{"compound": "rhodium diselenide", "space_group": "P63/mmc, #194", "lab value": "RhSe2 (Pa-3): volume = 17.84 Å³/atom (diffraction)", "method": "PBE+D3(BJ)", "volume [Å³ per atom]": 19.5}
{"compound": "K2CuCl4", "space_group": "P4/mmm, #123", "method": "optB88-vdW", "remark": "not the ground state", "net magnetic moment [μB per atom]": 0.14}
{"compound": "Ca2NbSnO6", "space_group": "P4/mmm, #123", "method": "SevenNet-0 (machine-learned potential)", "formation energy [eV per atom]": -2.39}
{"compound": "IrRh", "space_group": "Pmm2", "method": "DFT-r2SCAN", "volume [Å³ per atom]": 14.0}
{"compound": "LiH2OCl", "space_group": "Cmcm", "system": "+1.5% biaxial strain in the (100) plane, other dimensions held", "method": "DFT-r2SCAN", "lowest optical phonon at the zone centre (negative if imaginary) [cm⁻¹]": 92.11}
{"compound": "indium(II) selenide", "system": "two-dimensional crystal", "method": "vdW-DF-C09", "ionization potential [eV]": 6.06}
{"compound": "orthorhombic yttrium orthochromite", "lab value": "a = 5.522, b = 7.547, c = 5.252 Å (orthorhombic distorted perovskite, 300 K, Pnma setting, powder X-ray diffraction, on the paper's own axes), density = 5780 kg/m³", "method": "DFT-r2SCAN", "remark": "not the ground state", "lattice constant a [Å]": 5.548, "lattice constant b [Å]": 7.552, "lattice constant c [Å]": 5.246, "density [g/cm³]": 5.708, "mean distance to the nearest neighbour [Å]": 2.037, "shortest distance from Y to its first shell of neighbours [Å]": 2.230}
{"compound": "Rb2PbSnI6", "space_group": "P4/mmm, #123", "system": "in the Cs2PbSnI6 lattice", "method": "PET-MAD-S 1.6 (machine-learned potential)", "lowest optical phonon at the zone centre (negative if imaginary) [cm⁻¹]": -30.82}